First-principles data

When NaMgYI$_6$ (P312) (using the NaMgBiI$_6$ cell parameters) is calculated with MN15-L, the calculated lowest direct band-gap energy E$_{dir}$ is 3.390 eV.
When GeS$_2$ (I-42d) is calculated with SCAN, the calculated lowest direct band-gap energy E$_{dir}$ is 3.118 eV.
When InAlSbAs (P3m1) is calculated with r2SCAN, the calculated lowest direct band-gap energy E$_{dir}$ is 0.349 eV.
When 21R-SiC (R3m) (+6.75% shear strain between [1-100] and [11-20]) is calculated with PBEsol, the calculated lowest direct band-gap energy E$_{dir}$ is 2.595 eV. In experiments on unstrained SiC (3C, F-43m), the smallest direct gap is 6.0 eV (298 K).
We ran SCAN on Na$_2$GaH$_5$ (P4/mmm) (using the Na$_2$AlH$_5$ cell parameters) and found that its calculated lowest direct band-gap energy E$_{dir}$ is 1.111 eV.
When InS (Pnnm) (+4.5% shear deformation between [010] and [001]) is calculated with GLLB-SC, the calculated lowest direct band-gap energy E$_{dir}$ is 2.723 eV. When unstrained InS (Pnnm) is measured, the smallest direct gap is 2.44 eV (single crystal, 300 K, optical measurements).
We ran HSE06 on YSc$_2$Al$_2$N$_5$ (C2/m) (-0.5% (001) biaxial strain) and found that its calculated lowest direct band-gap energy E$_{dir}$ is 2.274 eV.
We ran HSE06 on Hf$_3$ZrNi$_4$Ga$_2$Sb$_2$ (C2) (uniaxial ε_[001] = +2.4%, ε$_⊥$ = 0) and found that its calculated lowest direct band-gap energy E$_{dir}$ is 0.558 eV, its strain energy E$_s$ is 7.441 meV atom⁻¹ and its σ$_{uniaxial}$ (tensile > 0) is 5.787 GPa.
We ran LDA on BeAl2SiN4 (I-42m) and found that its calculated lowest direct band-gap energy E$_{dir}$ is 3.338 eV.
When BTe$_3$O$_3$F$_{15}$ (P6$_3$/m) (-3% (0001) biaxial strain) is calculated with evGW0@r2SCAN, the calculated lowest direct band-gap energy E$_{dir}$ is 9.675 eV.
When Bi$_{12}$HfO$_{20}$ (I23) (+3.6% (001) biaxial strain) is calculated with HSE06, the calculated lowest direct band-gap energy E$_{dir}$ is 3.802 eV.
When Sr3N2 (C2/m) (+3% uniaxial strain along [100]) is calculated with r2SCAN, the calculated lowest direct band-gap energy E$_{dir}$ is 1.104 eV.
When CaSiH$_6$ (R-3) is calculated with M08-SO, the calculated lowest direct band-gap energy E$_{dir}$ is 6.495 eV.
When Mg$_2$Zn$_5$S$_7$ (R3m) is calculated with PBEsol, the calculated lowest direct band-gap energy E$_{dir}$ is 2.215 eV.
We ran r2SCAN on BiNbO$_4$ (Cmc2$_1$) (+0.75% (001) biaxial strain) and found that its calculated lowest direct band-gap energy E$_{dir}$ is 3.127 eV. As measured, unstrained BiNbO4 (P-1) has a band gap of 3.36 eV (powder, diffuse reflectance).
When LiLuCl$_4$ (I4$_1$/a) is calculated with PBEsol, the calculated lowest direct band-gap energy E$_{dir}$ is 4.694 eV.